DFT results

Calculations on AlB$_4$N$_5$ (I-4m2) (under uniaxial strain of -2% in the [110] direction) with evGW0@r2SCAN yield a calculated smallest direct gap of 5.287 eV.

With evGW0@r2SCAN, we obtain for MgCdHg$_2$Se$_4$ (I-42m) (under uniaxial strain of -1.6% in the [100] direction) a calculated smallest direct gap of 0.955 eV.

With r2SCAN+rVV10, we obtain for ordered SnCl$_{1.5}$Br$_{0.5}$ (Cmcm) a calculated smallest direct gap of 3.040 eV.

With DFT-PBEsol, we obtain for YTi$_2$TaO$_8$ (I-4m2) a calculated smallest direct gap of 2.802 eV.

With DD-r2SCANH, we obtain for KCs$_2$F$_3$ (I4/mmm) a calculated smallest direct gap of 8.083 eV.

With DFT-HSE06, we obtain for NaCl$_2$ (C2/m) (remark: doubtful: it relaxed to a cell whose proportions differ from the given one's by over 8%) a calculated smallest direct gap of 4.369 eV.

With DFT-HSE06, we obtain for ordered ZnSe$_{0.6}$Te$_{0.4}$ (R3m) a calculated smallest direct gap of 1.472 eV and a hole mass (harmonic mean over directions) of 0.279 m_e.

With B1WC, we obtain for Cd$_3$SnTe$_4$ (I-42m) (at the lattice parameters of Zn$_3$SnTe$_4$) a calculated smallest direct gap of 1.728 eV.

Calculations on ordered Mg$_{0.5}$Zn$_{0.5}$O (P-3m1) (under uniaxial strain of +0.5% in the [0001] direction) with DFT-PBEsol yield a calculated smallest direct gap of 1.849 eV. Experiment gives Mg0.5Zn0.5O (alloy, P63mc) a band gap of 4.5 eV (film).

With r2SCAN+D3(BJ), we obtain for MgSc$_2$Te$_4$ (R-3m) a calculated smallest direct gap of 1.752 eV.

With DD-RSH-CAM, we obtain for cadmium sulfide (R3m) ((0001) biaxial strain, ε = +2.25%) a calculated smallest direct gap of 2.535 eV. In the lab, unstrained CdS (greenockite, P63mc) shows a band gap of 2.4 eV.

With DFT-r2SCAN, we obtain for B3 magnesium telluride (under uniaxial strain of +2.4% in the [001] direction) a calculated smallest direct gap of 3.036 eV. Experimentally, unstrained MgTe (F-43m) has a band gap of 3.6 eV.

With DFT-HSE06, we obtain for RbMgSb (P4/nmm) (0.5 GPa) a calculated smallest direct gap of 1.728 eV.

Calculations on Ca2Hf3O8 (C2/m) with DFT-PBEsol yield a calculated smallest direct gap of 4.257 eV.

With HISS, we obtain for La$_2$CuAsS$_5$ (Ima2) (at the lattice parameters of La$_2$CuSbS$_5$) a calculated smallest direct gap of 3.061 eV.

With M05-2X, we obtain for LiCdInSe$_3$ (Cm) ((001) biaxial strain, ε = -1.2%) a calculated smallest direct gap of 4.357 eV.